When MgZnMo₂O₈ (magnesium zinc molybdenum oxide) (P2, no. 3) is calculated with PBE, the calculated Eg^dir is 2.365 eV. We ran WC on lead zirconate titanate 50/50 (Pb₂ZrTiO₆) (I4mm, no. 107) and found that its calculated Eg^dir is 2.526 eV. When MgTiNi2Bi2 (R3m) (-2% biaxial strain in the (0001) plane) is calculated with LDA (remark: doubtful: the gap is so narrow that the bands may be crossed or inverted), the calculated Eg^dir is 0.513 eV. When W₂Mo₂S₃Te₅ (Pm, no. 6) (+1.5% axial strain in the [100] direction) is calculated with PBE+D3(BJ), the calculated Eg^dir is 0.903 eV. We ran revTPSS on GeSi2N4 (R3m) (+3% uniaxial strain along [0001], other dimensions held) and found that its calculated Eg^dir is 2.333 eV. We ran HSE06 on LaAlH₆ (lanthanum aluminum hydride) (R3̄m, no. 166) and found that its calculated Eg^dir is 4.134 eV. When Ge2SSe (Pmn21) (-0.5% biaxial strain in the (010) plane) is calculated with GLLB-SC, the calculated Eg^dir is 1.582 eV. In experiments on unstrained Ge2SSe (alloy, Pnma), the smallest direct gap is 1.38 eV (polarised absorption and photoreflectance). When an isolated sheet of WSSe is calculated with HSEsol, the calculated Eg^dir is 2.387 eV. When moissanite-6H (carborundum) (+1% (0001) biaxial strain) is calculated with PBEsol+D3(BJ), the calculated Eg^dir is 3.029 eV. In the lab, unstrained SiC (cubic, F-43m) shows a smallest direct gap of 6.0 eV (300 K). When Zr₃HfO₈ (zirconium hafnium oxide) (P4/mmm, no. 123) (under an applied pressure of 3 GPa) is calculated with rev-vdW-DF2, the calculated Eg^dir is 3.510 eV. We ran HSE06@PBE on Li₂CdSiO₄ (C2/m, no. 12) and found that its calculated Eg^dir is 4.377 eV. We ran PBEsol on Ge2SiN4 (I-42d) and found that its calculated Eg^dir is 2.679 eV. When Ag3VO4 (P-1) (+3% biaxial strain in the (001) plane, other dimensions held) is calculated with HSE06, the calculated Eg^dir is 2.620 eV. We ran GW (G0W0@PBE) on Li3PS4 (I-42m) (at 5 GPa) and found that its calculated Eg^dir is 4.431 eV. When potassium iodide (KI) (P6₃/mmc, no. 194) (under an applied pressure of 1 GPa) is calculated with PBE, the calculated Eg^dir is 3.962 eV. As measured, KI (Fm-3m) at ambient pressure has a band gap of 6.32 eV (from Wannier series limit, n=1 and 2 lines, optical exciton series). We ran PBE on CsAuO (cesium gold oxide) (Cmcm, no. 63) and found that its calculated Eg^dir is 1.594 eV. When ZrPtS₄ (zirconium platinum sulfide) (C2/m, no. 12) is calculated with HSE06, the calculated Eg^dir is 1.692 eV. When Tl₃NbSe₄ (thallium niobium selenide) (I4̄3m, no. 217) is calculated with RPBE, the calculated Eg^dir is 2.229 eV. When SrTiGeO₅ (P2₁/c, no. 14) (+2.4% (001) biaxial strain) is calculated with PBEsol, the calculated Eg^dir is 2.919 eV. When MgZnO2 (P4/mmm) (-0.8% uniaxial strain along [110]) is calculated with GW (G0W0@PBE), the calculated Eg^dir is 4.051 eV. Measurements on MgZnO2 (alloy, P63mc) find a band gap of 4.5 eV (film). When sodium azide (NaN₃) (C2/m, no. 12) (under an applied pressure of 4.5 GPa) is calculated with rev-vdW-DF2, the calculated Eg^dir is 4.549 eV. We ran HSE06 on MgSnO₂ (magnesium tin oxide) (P4mm, no. 99) and found that its calculated Eg^dir is 2.824 eV. We ran LDA+U on ZnHfO₃ (zinc hafnium oxide) (R3c, no. 161) and found that its calculated Eg^dir is 3.792 eV. When α-BFO (under an applied pressure of 5 GPa) is calculated with PBE0, the calculated Eg^dir is 4.094 eV and the largest single-site spin moment (m_max) is 4.120 μB. When BiFeO3 (R3c) is measured, the ordered moment is 3.9 μB (for Fe, give or take 0.2, including the spin that spreads onto neighbouring oxygen, at 5 K, by inelastic neutron scattering, on a single crystal). We ran LDA on Ba₂MgCl₄I₂ (I4/mmm, no. 139) (under an applied pressure of 1.5 GPa) and found that its calculated Eg^dir is 3.409 eV. When BaSrZr₂O₆ (barium strontium zirconium oxide) (P4/mmm, no. 123) (shear strain of +3.6% between the [100] and [001] directions) is calculated with r2SCAN, the calculated Eg^dir is 3.711 eV. When TiWO₅ (titanium tungsten oxide) (Pmn2₁, no. 31) (-1.5% (100) biaxial strain) is calculated with PBE, the calculated Eg^dir is 1.331 eV. When ScGe₂SbTe₅ (P3m1, no. 156) (under an applied pressure of 4 GPa) is calculated with HSE06 (remark: doubtful: the step to a band edge, which was taken from another method's bands, may not hold here), the calculated Eg^dir is 0.371 eV. When MgCdZn₂Si₂O₈ (C2, no. 5) (-1% (010) biaxial strain) is calculated with PBEsol, the calculated Eg^dir is 2.690 eV. When Sn₂SO₅ (C2/m, no. 12) (using the Pb₂SO₅ cell parameters) is calculated with HSE06@PBE, the calculated Eg^dir is 3.959 eV. When BiSbSeTe₂ (Cm, no. 8) (+4.5% equibiaxial strain in (001), other strain components zero) is calculated with HSE06@PBE, the calculated Eg^dir is 0.760 eV. We ran PBE on CaLaAlO₄ (calcium lanthanum aluminum oxide) (I4mm, no. 107) and found that its calculated Eg^dir is 3.475 eV.